Calculated properties

trigonal Rb4GaNbF12 (P-3m1), on the lattice of Rb4GaVF12 by DFT-HSE06 → calculated energy gap 5.18 eV
GeSi2O6 (C2) by LAK → calculated energy gap 5.09 eV
orthorhombic YSc2InN4 (Pmm2) by HSEsol → calculated energy gap 1.73 eV
1T-HfSe2 (P-3m1), at 1 GPa by B3LYP → calculated energy gap 1.57 eV [measured: HfSe2 (1T octahedral layered, P-3m1) at ambient pressure: band gap = 1.13 eV]
monoclinic AlB2N3 (Cm), +1.2% shear strain between [010] and [100] by PW91 → calculated energy gap 2.69 eV
bütschliite K2CaC2O6, -1.5% biaxial strain in the (0001) plane by mBJ → calculated energy gap 6.73 eV
Si3Ge2C3 (Cmm2), +1.5% biaxial strain in the (001) plane, other dimensions held by DFT-PBEsol (remark: doubtful: the gap is so narrow that the bands may be crossed or inverted) → calculated energy gap 0.06 eV
orthorhombic Ge2N2O (Cmc21) by DFT-PBE → calculated energy gap 2.82 eV
GeSi7C8 (P3m1) by DFT-PBE → calculated energy gap 2.20 eV
rhombohedral K4ZnAs2 (R-3m) by DFT (LDA) → calculated energy gap 0.78 eV
Cd3S2Se (Cm), -2.25% biaxial strain in the (100) plane by DFT (LDA) → calculated energy gap 0.62 eV
orthorhombic W3Ni2 (Immm), on the lattice of Fe3Ni2 by DFT-r2SCAN → calculated energy gap 0.00 eV
trigonal GeGa3SbS7 (P3m1) by vdW-DF-cx → calculated energy gap 0.00 eV
tetragonal NaLaZr2O6 (P4/mmm) by revPBE → calculated energy gap 3.22 eV
orthorhombic Pb2ZrTiO6 (Pmm2), +1.5% biaxial strain in the (010) plane by GW (G₀W₀@PBE) → calculated energy gap 3.59 eV
orthorhombic TiZr4N5 (Immm) by DFT-PBEsol → calculated energy gap 0.00 eV